r2SCAN-L run on Cr₂Ta₂Ti₂C₃ [C2/m] finished: average DOS within approximately ±0.2 eV of the Fermi level = 0.418 states/eV per atom
N12-SX run on LiICl₂ [P6₃/mmc], at 0.5 GPa finished: calculated electronic band gap = 2.1 eV
PBEsol run on ordered Mg₀.₅Hg₀.₅S₀.₂₅Se₀.₇₅ [P3m1] finished: heat of formation = -0.7 eV/atom
PET-MAD-S 1.6 (machine-learned potential) run on PdIr₄Ta₅ [P4/mmm] (remark: without LO-TO splitting) finished: highest-frequency Γ mode without LO–TO splitting = 180 cm^-1
rev-vdW-DF2 run on ordered SnZnSe₀.₅Te₁.₅ [P3m1] finished: heat of formation = -0.2 eV/atom
WC run on NbIrPb [F-43m] (remark: doubtful) finished: directional harmonic mean hole mass ⟨1/m_h*⟩⁻¹ = 0.689 m_e
r2SCAN+D3(BJ) run on C₁₀H₁₀Cl₄N₂Pt [C2/m], at 2 GPa finished: unit-cell parameter a = 9.738 Å, b = 11.46 Å, c-axis length = 6.637 Å, volumetric mass density = 2.886 g/cc, average nearest-neighbor distance = 1.321 Å, shortest center-to-vertex distance in the Cl coordination polyhedron = 2.298 Å; vs experimental value: C10H10Cl4N2Pt (C2/m): b = 11.695 Å (single crystal, 173 K, single-crystal X-ray diffraction, on the paper's own axes)
r2SCAN run on Fe₅Ge [P3̄m1] (remark: doubtful: it includes the strain energy of another functional's geometry) finished: heat of formation = 0.0 eV/atom
r2SCAN+D3(BJ) run on ReNb₂ZrS₈ [P3m1] finished: heat of formation = -1.1 eV/atom
SevenNet-0 (machine-learned potential) run on BAl₄NAs₄ [Imm2] finished: volume per atom = 19 Å^3/atom
PET-OMat-S (machine-learned potential) run on NbMoSi [Pnma] (remark: without LO-TO splitting) finished: highest-frequency Γ mode without LO–TO splitting = 435 cm^-1
GW (G₀W₀@LDA) run on SbSeBr (antimony selenobromide) [P6₃mc] finished: calculated smallest direct gap = 1.357 eV